Compound  Space group  System  Method  Remark  Result  experiment
WMo₂C₃  P6̄2m  N_C defect, 1 in 18  HSE06  -  density of states N(E) averaged over approximately EF ± 0.4 eV 0.118 states/eV per atom  -
ZrRh₂Cu  P4/mmm  V_Rh⁰ defect, 32-atom cell  r2SCAN  -  mean outward relaxation of the nearest neighbours around the defect -0.016 angstrom; largest atomic shift in the host crystal 0.069 angstrom  -
LaYBi  P4/nmm  -  HISS  -  density of states N(E) averaged over approximately EF ± 0.2 eV 0.602 states/eV per atom  -
3R-AgInO₂  -  -  DSH  -  calculated largest spacing between adjacent energy levels near the Fermi level 2.316 eV; calculated E_LUMO − E_HOMO 2.316 eV  optical gap = 2.1 eV (from a Tauc plot, at an unstated temperature, by diffuse reflectance, on a powder)
wolframite-type NiMoO4  P2/c  Bi substituting for Ni, 1 in 4  LDA  not the ground state  net spin magnetic moment per cell 5.001 Bohr magnetons; maximum local spin moment 1.357 Bohr magnetons  -
SrCaAu₂Ga₂  C2/m  -  BLYP  -  density of states N(E) averaged over approximately EF ± 0.4 eV 0.537 states/eV per atom  -
Ti5Rh3  Im-3m  neutral Rh-on-Ti antisite (next to 8 Ti), 32-atom cell, Rh-rich  OFR2  doubtful: it includes the strain energy of another functional's geometry  formation energy -2.35 eV  -
Cs3ReO4  I-42m  Ba substituting for Cs (site 1 of 2), 1 in 12  PET-OMat-S (machine-learned potential)  doubtful: it relaxed to a cell whose proportions differ from the given one's by over 8%  ΔE_sub 0.05 eV  -
SrMg₂PtGe  I4mm  V_Sr⁰ defect, 25-atom cell, from the pure elements  HSE06  doubtful: it includes the strain energy of another functional's geometry  formation energy 3.52 eV  -
CoCu₂Al₄  -  (100)-oriented film, about 12 Å thick (on the ordered crystal's own axes), with In for the outermost Al  r2SCAN  -  work function Φ 4.01 eV  -
Zr₃S₂Te₄  P3m1  Nb_Zr defect (site 2 of 3), 1 in 12  rVV10  doubtful  ΔE_sub 1.47 eV  -
NaGaGeO4  I-4  Cd substituting for Ga, 1 in 5  PBEsol  -  net spin magnetic moment per cell 1 Bohr magnetons; maximum local spin moment 0.177 Bohr magnetons  -
Fe₂N  P3̄1m  Al_Fe defect, 16.7% Al  PBEsol  -  lattice parameter along the a axis 4.724 angstrom; lattice constant c 4.300 angstrom; average of the 3 shortest interatomic distances from the doping site 2.046 angstrom; relative change in volume per atom 1.868 %  -
Mg₃Cu₈Zn  Cm  V_Cu⁰ defect (site 2 of 6), 36-atom cell  PBEsol  -  density of states N(E) averaged over approximately EF ± 0.4 eV 0.356 states/eV per atom  -
(001) MgZnS₂ surface  Pnma  13.7 Å film  r2SCAN  -  CBM depth below vacuum 3.09 eV  -
Y₂MnSe₄  Fd3̄m  Cuᵢ⁰ defect, 28-atom cell  r2SCAN  doubtful: the moment doesn't fit the electron count, so bands are partly filled on this k-mesh  net spin magnetic moment per cell 19.82 Bohr magnetons; maximum local spin moment 4.477 Bohr magnetons  -
Sc₄Pt₃Ga  R3̄m  In_Ga defect, 1 in 4  PBEsol  -  density of states N(E) averaged over approximately EF ± 0.4 eV 0.656 states/eV per atom  -
(100) LaOBr surface  P4/nmm  12.3 Å film  MS-PBEl  doubtful: it includes the strain energy of another functional's geometry  E_surf 0.55 J/m²  -
Sr₄Cu₃AgZn₂  Cm  -  MACE-MPA-0 (machine-learned potential)  -  bulk modulus B 30 GPa  -
In₂Ga₂BAs₅  I4̄m2  Bi_As defect (next to 4 Ga), 1 in 25  HSE06  doubtful: it includes the strain energy of another functional's geometry  ΔE_sub 1.37 eV  -
Au₃Sn₂Sb₂  C2/m  Li_Au defect (7-fold site), 1 in 12  HSE06  -  ΔE_sub -0.21 eV  -
Zr4NbN5  R-3m  neutral N vacancy (site 3 of 3), 30-atom cell  HSE12  -  density of states N(E) averaged over approximately EF ± 0.4 eV 0.266 states/eV per atom  -
Cd4ZnSTe4  R3m  (11-20) surface, 6.6 Å film  HSE06  -  calculated min. direct gap 2.311 eV  -
BaSeS  Cmcm  -  r²SCANh  -  calculated largest spacing between adjacent energy levels near the Fermi level 1.964 eV; calculated E_LUMO − E_HOMO 1.964 eV  -